Computed values

| crystal | space group | case | functional | remark | result | observed |
|---|---|---|---|---|---|---|
| InAl₃STe₅ | Cm | at 1.5 GPa | rVV10 | - | calculated Eg (direct) 0.594 eV | - |
| V₄O₉ | Pnma | +0.5% uniaxial strain along [010] | MACE-MPA-0 (machine-learned potential) | - | mean atomic volume 12.3 Å³/atom | unstrained V4O9 (Pnma): volume 11.76 Å³/atom (diffraction) |
| Cd₂Al₂Se₃Te₂ | P3̄m1 | +3% biaxial strain in the (0001) plane, other dimensions held | HSE06+D3 | - | calculated Eg (direct) 1.933 eV; E(ε) − E(0) 14.58 meV atom⁻¹; ⟨σ∥⟩ (tension positive) 2.845 GPa | - |
| CmSi₂ | I4₁/amd | - | PBEsol | - | net magnetization 2.09 μ_B/atom | - |
| Ni5In | Cmmm | spins ferromagnetic | r2SCAN-L | - | average DOS within approximately ±0.4 eV of the Fermi level 1.151 states/eV per atom; spin polarisation in the vicinity of the Fermi level -44.22 %; largest local spin magnetic moment μ_spin 0.394 μB | - |
| tetragonal YSi₂ | - | +2.4% biaxial strain in the (001) plane | r²SCAN | - | mean atomic volume 19.3 Å³/atom | unstrained YSi2 (P6/mmm): volume 17.53 Å³/atom (diffraction) |
| La₂Mn₂O₅ | Pbam | +4.5% shear strain between [001] and [010] | r²SCAN | - | largest local spin magnetic moment μ_spin 3.857 μB; E(ε) − E(0) 5.498 meV atom⁻¹; shear stress 3.030 GPa | - |
| Zr₂TiWSi₄ | Pm | +0.75% biaxial strain in the (001) plane | PBEsol | - | mean atomic volume 15.8 Å³/atom | - |
| In₃GaAl₂Sb₆ | C222 | - | r²SCAN | - | harmonic mean of the directional hole effective masses 0.093 m0 | - |
| KDyO₂ | R3̄m | - | HSE06 | - | net magnetization 1.25 μ_B/atom | - |
| Ti₅Co₄Al | P4/mmm | - | PET-OMat-S (machine-learned potential) | - | mean atomic volume 13.9 Å³/atom | - |
| Ca₆NAsBi₂ | Fm3̄m | - | HSE06 | - | calculated Eg (direct) 0.900 eV | - |
| CsNaBr2 | P4/nmm | +1.5% biaxial strain in the (001) plane, other dimensions held | mTASK | - | electron effective mass m* 0.43 m0 | - |
| hcp Co | P63/mmc | -2.4% uniaxial strain along [1-100], other dimensions held | PBEsol | - | average DOS within approximately ±0.2 eV of the Fermi level 0.851 states/eV per atom; spin polarisation in the vicinity of the Fermi level -61.06 %; largest local spin magnetic moment μ_spin 1.543 μB; E(ε) − E(0) 8.743 meV atom⁻¹; uniaxial tensile stress (negative in compression) -11.30 GPa | unstrained Co (P63/mmc): ordered moment 1.71 μB (powder, for Co) |
| Mg₂ZnHgTe₄ | Aem2 | - | AK13 | - | harmonic mean of the directional hole effective masses 0.456 m0 | - |
| C₄H₁₀N₂O₂ | Pnma | - | r2SCAN+D3(BJ) | - | mean atomic volume 9.3 Å³/atom | volume 10.03 Å³/atom (293 K, diffraction) |
| BaCaPb4 | Pnma | +1.5% biaxial strain in the (010) plane | r²SCAN | - | maximum first-shell Ca–neighbour separation r_max 3.863 Å; lattice strain perpendicular to the (010) planes -1.100 % | - |
| RuCo₂NiGe₂ | P3m1 | on the lattice of RuCo2NiSi2 | PBEsol | - | average DOS within approximately ±0.2 eV of the Fermi level 0.772 states/eV per atom; spin polarisation in the vicinity of the Fermi level -22.27 %; largest local spin magnetic moment μ_spin 0.380 μB; MAE (positive for easy axis) -0.011 meV atom⁻¹; magneto-crystalline anisotropy energy (MAE) per volume (positive values favour an easy axis) -0.154 MJ/m³; orbital moment m_orb of the most strongly magnetic element 0.006 μB | - |
| WLi₆ | Fm3̄m | - | r²SCAN | doubtful: a missing or small moment may come from starting with too little spin, or none | mean atomic volume 19.2 Å³/atom | - |
| La5Zn2Sn | I4/mcm | - | PBEsol | - | enthalpy of formation -0.36 eV/atom | - |
| Zn₂In₂GaGe | P1 | - | PBEsol | - | mean atomic volume 19.5 Å³/atom | - |
| Au₂Cu | Cmcm | - | rMS-RPBEl | - | average DOS within approximately ±0.4 eV of the Fermi level 0.290 states/eV per atom | - |
| ZrS₂O₈ | C2/m | - | r2SCAN+rVV10 | - | mean atomic volume 12.5 Å³/atom | ZrS2O8 (Pnma): volume 11.60 Å³/atom (diffraction) |
| Hg₅S₂Se₂Te | C2/m | - | PBEsol | - | lowest optical phonon frequency at Γ (imaginary shown as negative) -45.68 cm^-1 | - |